Calculated properties

At the hybrid DFT (HSE06) level, cesium copper tribromide (CsCuBr3) (space group I4/mmm, tetragonal) shows a theoretical largest energy gap near the Fermi level of 2.930 eV and a theoretical energy gap between occupied and unoccupied states of 0.418 eV. In the lab, CsCuBr3 (orthorhombic, face-sharing octahedral dimers, C2221) shows a band gap of 1.8 eV (powder, 300 K, diffuse reflectance UV-Vis).